monoclinic AgZrPO5 in #15 / GGA-PBEsol / V/N 13.4 A^3/atom
NiAg2In3 in P3m1 / optPBE-vdW / V/N 20.9 A^3/atom
rhombohedral LiSc4Co2 intermetallic in #166 / r²SCAN (remark: doubtful: it relaxed to a cell whose proportions differ from the given one's by over 8%) / V/N 17.8 A^3/atom
Ti5Al in Cmmm, +1.6% biaxial strain in the (001) plane / r²SCAN / V/N 17.1 A^3/atom
orthorhombic TlPS3 in #71 / rSCAN / V/N 25.4 A^3/atom; vs measured: volume = 24.65 Å³/atom (diffraction)
orthorhombic La3Rh4Si4 (lanthanum rhodium silicide) in #71 / GGA-PBEsol / V/N 19.1 A^3/atom
hexagonal MnCoGe (manganese cobalt germanide) in #194, -2.25% uniaxial strain along [11-20] / MACE-MPA-0 (machine-learned potential) / V/N 12.5 A^3/atom
cubic Al3GeN in #221, at 12 GPa / r2SCAN+SOC / V/N 12.5 A^3/atom
γ-Cu3Sn, at 4 GPa / GGA-PBEsol / V/N 13.5 A^3/atom; vs measured: Cu3Sn (Cmcm) at ambient pressure: volume = 14.28 Å³/atom (293 K, diffraction)
triclinic AuFeClBr3 in #1 / SevenNet-l3i5+D3(BJ) (machine-learned potential) (remark: doubtful: it relaxed to a cell whose proportions differ from the given one's by over 8%) / V/N 27.4 A^3/atom
ScNi4As2 in P42/mnm / GGA-PBEsol / V/N 13.0 A^3/atom
YRu2Cd3 in P6/mmm, at 15 GPa / GGA-PBEsol / V/N 17.6 A^3/atom
trigonal Cd2ZnS2Se in #156, at 3 GPa / PET-MAD-S 1.6 (machine-learned potential) / V/N 23.3 A^3/atom
tetragonal Sr2Pd4As3 (strontium palladium arsenide) in #119, at 4 GPa / SevenNet-l3i5 (machine-learned potential) / V/N 20.5 A^3/atom
monoclinic CsKI2O6 in #6 / r²SCAN / V/N 19.1 A^3/atom
cubic PuSb (plutonium antimonide) in #221 / GGA-PBEsol / V/N 25.4 A^3/atom; vs measured: PuSb (Fm-3m): volume = 30.15 Å³/atom (diffraction)